Computed values

compound & space group & system & functional & remark & result & experimental value \\
\hline
cubic magnesium peroxide & - & Sb$_\text{Mg}$, sublattice concentration 1/16 & sX-LDA & - & computed largest E$_g$ near the Fermi energy 2.737 eV; computed occupied-unoccupied gap 0.000 eV; net spin magnetic moment per cell 1 μB; maximum local spin moment 0.115 μB & MgO2 (Pa-3): optical gap 4.41 eV (nanostructure, UV-Vis absorption) \\
rhombohedral In$_7$Te$_{10}$ (indium telluride) & R32 & Mo$_\text{Te}$ (site 3 of 5), sublattice concentration 1/20 & HSE06 & - & computed largest E$_g$ near the Fermi energy 1.397 eV; computed occupied-unoccupied gap 1.397 eV; net spin magnetic moment per cell 4 μB; maximum local spin moment 3.541 μB & - \\
triclinic ZnFePO$_5$ & P$\bar{1}$ & As$_\text{P}$, sublattice concentration 1/4 & r2SCAN & doubtful & computed largest E$_g$ near the Fermi energy 1.206 eV & - \\
rhombohedral SnSb$_2$Te$_4$ & R$\bar{3}$m & Ru$_\text{Sn}$, sublattice concentration 1/4 & HSE06 & - & computed largest E$_g$ near the Fermi energy 0.510 eV; computed occupied-unoccupied gap 0.510 eV & - \\
monoclinic Li$_2$MnF$_5$ (lithium manganese fluoride) & C2/c & Li$_\text{i}^{0}$, cell size N$_{atoms}$ = 32 & HSE06 & - & computed largest E$_g$ near the Fermi energy 2.562 eV; computed occupied-unoccupied gap 2.562 eV; net spin magnetic moment per cell 1 μB; maximum local spin moment 4.355 μB & - \\
tetragonal AgFeI$_4$ (silver iron iodide) & I$\bar{4}$ & - & r2SCANh & not the ground state; doubtful & computed largest E$_g$ near the Fermi energy 1.436 eV; computed occupied-unoccupied gap 1.436 eV & - \\
rhombohedral barium bismuthate & R$\bar{3}$ & Sr$_\text{Bi}$ (site 2 of 2), sublattice concentration 1/8 & HSE06 & - & computed largest E$_g$ near the Fermi energy 0.561 eV; computed occupied-unoccupied gap 0.000 eV & - \\
orthorhombic CaZnO$_2$ (calcium zinc oxide) & Pnma & V$_\text{O}^{0}$ (6-fold site), cell size N$_{atoms}$ = 32 & HSE06 & - & computed largest E$_g$ near the Fermi energy 2.516 eV; computed occupied-unoccupied gap 2.516 eV & - \\
tetragonal scheelite BiVO4 & I41/a & S substituting for O, 6.25% S & HSE06 & - & computed largest E$_g$ near the Fermi energy 2.841 eV; computed occupied-unoccupied gap 2.841 eV & - \\
triclinic Al$_7$As$_2$Sb$_5$ & P1 & As$_\text{Sb}^{0}$ (site 2 of 5), cell size N$_{atoms}$ = 42 & HSEsol & - & computed largest E$_g$ near the Fermi energy 1.013 eV; computed occupied-unoccupied gap 1.013 eV & - \\
monoclinic arsenic triselenide & - & Bi$_\text{Se}$ (site 2 of 3), sublattice concentration 1/24 & DD-RSH-CAM & - & computed largest E$_g$ near the Fermi energy 1.063 eV; computed occupied-unoccupied gap 1.063 eV; net spin magnetic moment per cell 1 μB; maximum local spin moment 0.379 μB & undoped As2Se3 (monoclinic, P21/c): optical gap 2.0 eV (single crystal, 10 K, direct-transition fit to absorption edge) \\
cubic sodium tetraselenophosphate & I$\bar{4}$3m & S$_\text{Se}$, sublattice concentration 1/16 & PBEsol & - & computed largest E$_g$ near the Fermi energy 1.041 eV; computed occupied-unoccupied gap 1.041 eV & - \\
monoclinic Ga$_4$B$_3$As$_7$ & Cm & Pb$_\text{Ga}$ (site 3 of 4), sublattice concentration 1/12 & HSE06 & - & computed largest E$_g$ near the Fermi energy 0.661 eV; computed occupied-unoccupied gap 0.000 eV & - \\
MgPbSSe & P-6m2 & Te substituting for S (next to 6 Mg), 1 in 8 & HSE06 & - & computed largest E$_g$ near the Fermi energy 1.189 eV; computed occupied-unoccupied gap 1.189 eV & - \\
rhombohedral SrCdSbBr & R$\bar{3}$m & As$_\text{Sb}$, sublattice concentration 1/8 & vdW-DF2 & doubtful & computed largest E$_g$ near the Fermi energy 0.201 eV & - \\
monoclinic CaGaAlS$_4$ (calcium gallium aluminum sulfide) & C2/c & - & SCAN0 & - & computed largest E$_g$ near the Fermi energy 3.698 eV; computed occupied-unoccupied gap 3.698 eV & - \\
triclinic HfZr$_3$S$_4$Se$_4$ & P1 & Se$_\text{i}^{0}$, cell size N$_{atoms}$ = 24 & M11 & - & computed largest E$_g$ near the Fermi energy 5.425 eV; computed occupied-unoccupied gap 5.425 eV & - \\
SrTcO3 & C2/m & Bi substituting for Tc, 1 in 6 & HSE06 & - & computed largest E$_g$ near the Fermi energy 1.603 eV & - \\
tetragonal lead titanate & P4mm & - & DSH & - & computed largest E$_g$ near the Fermi energy 3.792 eV; computed occupied-unoccupied gap 3.792 eV & - \\
pyrite platinum pernitride & - & - & DD-r2SCANH+SOC & - & computed largest E$_g$ near the Fermi energy 1.962 eV; computed occupied-unoccupied gap 1.962 eV & - \\
monoclinic magnesium metavanadate (MgV$_2$O$_6$) & C2/c & In$_\text{Mg}$, sublattice concentration 1/4 & r2SCAN+D3(BJ) & - & computed largest E$_g$ near the Fermi energy 2.993 eV; computed occupied-unoccupied gap 0.000 eV & - \\
cubic Mg$_3$ZnS$_4$ (magnesium zinc sulfide) & P$\bar{4}$3m & Se$_\text{S}$, sublattice concentration 1/16 & M06-HF & - & computed largest E$_g$ near the Fermi energy 8.352 eV; computed occupied-unoccupied gap 8.352 eV & - \\
monoclinic Cd$_3$Hg$_4$ZnTe$_8$ (cadmium mercury zinc telluride) & Pm & - & SCAN0 & - & computed largest E$_g$ near the Fermi energy 1.188 eV; computed occupied-unoccupied gap 1.188 eV & - \\
Rb2VF2Cl4 & C2/m & O substituting for Cl (site 1 of 2), 1 in 16 & HSE06 & - & computed largest E$_g$ near the Fermi energy 2.889 eV; computed occupied-unoccupied gap 2.889 eV; net spin magnetic moment per cell 3 μB; maximum local spin moment 0.810 μB & - \\